cubic HgSO$_4$ (space group No. 216) / DFT-PBE / volume: 25.8 Å^3/atom; vs experiment: HgSO4 (Pmn21): volume 12.59 Å³/atom (diffraction)
cubic CsRbMnH$_6$ (space group No. 216) / PET-OMat-S+D3(BJ) (machine-learned potential) (remark: without LO-TO splitting) / highest-frequency Γ mode without LO–TO splitting: 1688 cm-1